First-principles data

formula	symmetry	case	functional	remark	cell volume per atom [Å3/atom]	observed
pyrite-type MgSe$_2$	-	-	PET-OMat-S (machine-learned potential)	-	23	-
manganese ruthenium silicide (MnRu$_4$Si$_3$)	I4/mmm	-	r²SCAN	-	13	-
Cs3RbK2As2	P3m1	-	PET-MAD-S 1.6 (machine-learned potential)	-	43	-
carbon tetrabromide (CBr$_4$)	I$\bar{4}$2m	at 1 GPa	r2SCAN+D3(BJ)	-	27	CBr4 (C2/c) at ambient pressure: volume 31.88 Å³/atom (diffraction)
cobalt copper indium antimonide (CoCuInSb)	P2/m	+1.6% [010] uniaxial strain	MACE-MPA-0 (machine-learned potential)	-	18	-
Hf$_3$NbRh$_{12}$ intermetallic	Im$\bar{3}$m	at 6 GPa	PBEsol	-	14	-
Ti$_4$Mn$_2$Rh$_4$Au$_2$Al$_3$Ga	Fmm2	-3% [010] uniaxial strain	PET-OMAD-S (machine-learned potential)	-	14	-
InGeP	P3m1	(0001) biaxial strain, ε = +1.5%	PBEsol	-	25	-
CCl$_3$F$_3$Si	C2/m	at 2 GPa	SevenNet-l3i5+D3(BJ) (machine-learned potential)	-	18	CCl3F3Si (C2/m) at ambient pressure: volume 21.24 Å³/atom (diffraction)
In$_2$Ga$_3$As$_3$Sb$_2$	R3m	+1.5% [0001] uniaxial strain	r²SCAN	-	28	-
Co$_5$Pb intermetallic	Cmmm	-	BEEF-vdW	-	13	-
Cu$_2$HgSiSeTe$_3$	Cm	(100) biaxial strain, ε = +3%	PBEsol	-	27	-
MnFe$_6$Ga$_6$ intermetallic	Immm	-	r²SCAN	-	14	-
yttrium hafnium tantalum oxide (YHfTaO$_6$)	P$\bar{3}$1c	-	PBEsol	-	13	-
Ta$_2$CrCu intermetallic	P4/mmm	-	PET-OMat-S (machine-learned potential)	-	15	-
cubic PbHfO3	Pm-3m	-	LDA	-	14	PbHfO3 (Pbam): volume 14.12 Å³/atom (diffraction)
C$_{12}$H$_6$Se$_6$	C2/c	at 6 GPa	r2SCAN+D4	-	12	C12H6Se6 (C2/c) at ambient pressure: volume 16.01 Å³/atom (295 K, diffraction)
Mg3Zn3S4Se2	P3m1	-1% uniaxial strain along [1-100]	PET-MAD-S 1.6 (machine-learned potential)	-	22	-
gamma-magnesium orthosilicate	-	-	rigid-ion Morse (force field)	-	10	volume 9.36 Å³/atom (diffraction)
manganese germanide (Mn$_3$Ge)	Pm$\bar{3}$n	-	r²SCAN	doubtful	15	-
CuAlSiTe$_4$	I$\bar{4}$	(001) biaxial strain, ε = -3%	PBEsol	-	28	-
indium aluminum antimonide (In$_3$AlSb$_4$)	P2/m	-	PET-OMat-S (machine-learned potential)	-	28	-
NbMo2Ge2Si4	Fmm2	-	r²SCAN	-	14	-
CuCrTe2	R-3m	at 8 GPa	PBEsol	-	21	-